First-principles data

GaAlS3 [Imma] by optB88-vdW → E_form -0.88 eV atom⁻¹
β-V2Mn2O7 [C2/m], [010] axis strained uniaxially by +2.4% by vdW-DF → net spin moment 0.91 μ_B/atom
platinum beryllium silicide (Pt2BeSi) [Fm-3m] by DFT (PBE) → E_form -0.45 eV atom⁻¹
WSSe, sheet by DFT (PBEsol) → mean in-plane stiffness (2D Young's modulus) 136.9 N/m
rock-salt NdS, -2% equibiaxial strain in (001) by DFT (PBE) → density of states N(E) averaged over approximately E_F ± 0.2 eV 1.741 states/eV per atom, Fermi velocity averaged over the Fermi surface 1.371 10⁵ m/s, DOS spin polarization near E_F 83.48 %, maximum local spin moment 3.166 μB, E_strained − E_unstrained 12.27 meV per atom, mean in-plane normal stress in the tension-positive convention -4.143 GPa
barium magnesium tin oxide (BaMgSn2O6) [P4/mmm] by rVV10 → computed minimum vertical band gap 1.347 eV
indium gallium aluminum phosphide (InGa2AlP4) [Pm], [001] axis strained uniaxially by +2% by DFT (PBE) → electron effective mass 0.19 m₀
CsGeBr3 [R3m], with the lattice vectors of CsGeCl3 by WC → computed energy band gap 0.00 eV
InBSb2 [P3m1] by PET-OMat-S (machine-learned potential) → E_form 0.42 eV atom⁻¹
hafnium zirconium nitride (Hf2Zr3N5) [R-3m] by DFT (PBE) → cell volume per atom 12.0 Å³/atom
Ti2Nb2CoRu3 [Fmmm], -2.25% biaxial strain in the (100) plane by DFT (PBEsol) (remark: doubtful) → longest Nb bond length in the first coordination shell 2.660 Å, out-of-plane strain ε_⊥ for the (100) orientation 3.564 %
zirconium tin oxide (ZrSnO4) [C2], +1.5% (001) biaxial strain, out-of-plane dimension fixed by DFT (PBEsol) → electron effective mass 0.77 m₀
AlB2-type HfB2 [P6/mmm], +0.8% equibiaxial strain in (0001) by DFT-LDA → cell volume per atom 9.6 Å³/atom; vs experiment: unstrained HfB2 (P6/mmm): volume = 9.90 Å³/atom (diffraction)
cadmium scandium indium oxide (CdScInO4) [R3m], [0001] axis strained uniaxially by +3% by DFT (PBE) → mean transverse strain ε_trans -0.723 %
hexagonal close-packed Al by DFT (PBE) → cell volume per atom 16.6 Å³/atom; vs experiment: Al (Fm-3m): volume = 16.60 Å³/atom (diffraction)
anti-ThCr2Si2-type Er2BiO2 [I4/mmm], at 12 GPa by rSCAN (remark: doubtful) → density of states N(E) averaged over approximately E_F ± 0.2 eV 1.996 states/eV per atom
strontium hafnium titanium oxide (Sr2HfTiO6) [P4/mmm], +1% equibiaxial strain in (001) by DFT (PBEsol) → cell parameter a 5.696 Å, unit-cell parameter c 4.000 Å, mass per unit volume 6.367 g/cm^3, average distance from each atom to its closest neighbor 2.149 Å, shortest bond length from O to its first coordination sphere 1.962 Å, longest O bond length in the first coordination shell 2.066 Å
Mg2Pb [Fm-3m] by DFT-LDA → E_form -0.13 eV atom⁻¹; vs experiment: formation enthalpy = -12.6 kcal/mol
tantalum niobium nitride (TaNb4N5) [R-3m], 12 GPa by SevenNet-0 (machine-learned potential) → cell volume per atom 10.6 Å³/atom
cadmium zinc tin oxide (CdZnSnO4) [Pmma], -1.6% equibiaxial strain in (001) by DFT (PBE) → cell parameter a 6.168 Å, b 3.254 Å, unit-cell parameter c 9.243 Å, mass per unit volume 6.455 g/cm^3, average distance from each atom to its closest neighbor 2.054 Å, shortest bond length from Sn to its first coordination sphere 2.003 Å
Mn4AuZn3 [P4/mmm], +0.5% uniaxial strain along [100] by LDA (VWN) → density of states N(E) averaged over approximately E_F ± 0.2 eV 0.730 states/eV per atom, DOS spin polarization near E_F -33.68 %, maximum local spin moment 3.489 μB
intermetallic LiHg [Pm-3m], with the lattice vectors of LiMg by DFT (PBEsol) → density of states N(E) averaged over approximately E_F ± 0.2 eV 0.334 states/eV per atom, Fermi velocity averaged over the Fermi surface 11.11 10⁵ m/s, G_VRH 12.20 GPa, polycrystalline Young's modulus (Hill) 30.08 GPa, C11 26.58 GPa, C12 14.89 GPa
RuSe2 [P-3m1] by PBE+D3(BJ) → mass per unit volume 7.618 g/cm^3, average distance from each atom to its closest neighbor 2.482 Å, cell parameter a 3.536 Å, unit-cell parameter c 5.216 Å, shortest interatomic distance involving Ru 2.482 Å; vs experiment: RuSe2 (pyrite, Pa-3): density = 8.25 g/cm³
zinc lead oxide (ZnPbO2) [P4mm] by DFT-LDA (remark: doubtful) → hole effective mass m_h* harmonically averaged over directions 0.839 m₀